Simulation summary

We ran rev-vdW-DF2 on orthorhombic germanium(II) selenide and found that its calculated E_g is 0.63 eV. In experiments on it, the band gap is 1.08 eV (indirect).
We ran PBE+D3(BJ) on PtSSe in P-3m1 and found that its lattice parameter a is 3.673 Å and its unit-cell parameter c is 9.506 Å.
When hexagonal lanthanum sesquioxide in P-3m1 is calculated with TPSS, the volume per atom is 16.4 Å³/atom. As measured, La2O3 (Ia-3) has a volume of 18.62 Å³/atom (diffraction).
When LuY2Ni3Sb3 in P3m1 is calculated with PET-OMat-S+D3(BJ) (machine-learned potential), the wavenumber of the lowest-lying optical phonon at the Brillouin zone centre (negative if imaginary) is 83.21 cm-1.
When PtCuAl4 in I422 is calculated with SevenNet-0 (machine-learned potential), the heat of formation is -0.52 eV/atom.
We ran HSE06@PBE on a nanosheet of In2SeS in P3m1 (thickness 1 layer) and found that its calculated lowest direct bandgap is 2.592 eV.
When N_i⁰ in Al2Cu in P-3m1 (27-atom supercell) is calculated with r²SCAN, the maximum displacement of a host atom from its unrelaxed position is 0.098 Å.
We ran SevenNet-0 (machine-learned potential) on Co2AgCu in Cm (remark: doubtful: it relaxed to a cell whose proportions differ from the given one's by over 8%) and found that its wavenumber of the lowest-lying optical phonon at the Brillouin zone centre (negative if imaginary) is 83.64 cm-1.